Calculated properties

| crystal | space group | case | theory | remark | result | experiment |
|---|---|---|---|---|---|---|
| IrPSe | P2$_1$3 | - | HSEsol+SOC | without LO-TO splitting | highest Γ-point phonon frequency 438 cm^-1 | - |
| CoAu$_2$CuSn$_2$ | Immm | - | AM05 | not the ground state | total magnetic moment per atom 0.14 Bohr magnetons per atom | - |
| GaAl4N5 | Imm2 | - | PET-MAD-S 1.6 (machine-learned potential) | - | bulk modulus B$_0$ 194 GPa | - |
| KSnH | Ama2 | - | HSE06 | - | calculated min. direct gap 0.948 eV | - |
| MoAgGa₂ | No. 123 | - | PET-OMAD-S (machine-learned potential) | - | enthalpy of formation -0.02 eV atom⁻¹ | - |
| MgRuGa | Pmmm | +2.4% isotropic strain within the (100) plane | HSE06 | - | atomic volume 18.5 A^3/atom | - |
| Au$_3$TaS$_3$Te | R3m | - | BEEF-vdW | - | harmonic mean of the directional hole effective masses 0.577 mₑ | - |
| Zr$_2$GaN | R-3m | - | PBEsol | - | Debye temperature derived from elastic moduli 456.3 K | - |
| CoRh2Ni | I-4m2 | - | SevenNet-l3i5 (machine-learned potential) | - | bulk modulus B$_0$ 259 GPa | - |
| NiCuSn$_4$ | P4/mmm | under +1.2% shear between [110] and [001] | AM05 | - | N(E) within ~0.2 eV of E$_F$ 0.361 states/eV per atom; E(ε) − E(0) 0.253 meV atom⁻¹; τ 0.312 GPa | - |
| fcc Y | Fm-3m | - | PET-OMAD-S (machine-learned potential) | - | atomic volume 30.8 A^3/atom | Y (P63/mmc): volume 33.79 Å³/atom (diffraction) |
| Sr$_2$Ca$_2$Ru$_4$SiGe$_3$ | I4mm | - | optB88-vdW | doubtful: it includes the strain energy of another functional's geometry | enthalpy of formation -0.55 eV atom⁻¹ | - |